DFT results

In experiments on OZn (P63mc), the volume is 11.80 Å³/atom (diffraction). Within SevenNet-l3i5 (machine-learned potential), rock salt OZn (Fm-3m) is found to have an average volume per atom of 10.2 Å³/atom. Within GGA-PBEsol, Cd2Hg3S3Te3Zn (Cm) is found to have an average volume per atom of 28.5 Å³/atom. Within PET-OMat-S (machine-learned potential), C2ScV (R-3m) is found to have an average volume per atom of 10.6 Å³/atom. Within PET-MAD-S 1.6 (machine-learned potential), MoTa3 (Fm-3m) is found to have an average volume per atom of 17.4 Å³/atom. Within r2SCAN+rVV10, GeN4Si2 (R3m) is found to have an average volume per atom of 8.8 Å³/atom. Within GGA-PBEsol, BAlAsSb (R3m) is found to have an average volume per atom of 20.5 Å³/atom. GeSi7 (C2/m) was studied in GGA-PBEsol, where its average volume per atom equals 20.4 Å³/atom. AlTa (P-6m2) was studied in EAM (force field) (remark: doubtful: it relaxed to a cell whose proportions differ from the given one's by over 8%), where its average volume per atom equals 17.6 Å³/atom. NiPtAl14 (Cmmm) was studied in r²SCAN, where its average volume per atom equals 15.1 Å³/atom. AlPdScZn (F-43m) was studied in GGA-PBE, where its average volume per atom equals 16.3 Å³/atom. AsNbPTa (Imm2) was studied in GGA-PBE, where its average volume per atom equals 16.8 Å³/atom. AlGa3In2N6 (C2/m) was studied in GGA-PBE, where its average volume per atom equals 10.7 Å³/atom. Al2In3N5 (Cm) was studied in PET-OMAD-S (machine-learned potential), where its average volume per atom equals 13.3 Å³/atom. Within GGA-PBE, AlInN4Sc2 (P3m1) is found to have an average volume per atom of 13.9 Å³/atom. Within GGA-PBE, L12 Ni3Pd is found to have an average volume per atom of 12.1 Å³/atom. In experiments on GaInO3 (P63/mmc), the volume is 11.42 Å³/atom (diffraction). Within PET-MAD-S 1.6 (machine-learned potential), monoclinic GaInO3 (C2/m) is found to have an average volume per atom of 12.3 Å³/atom.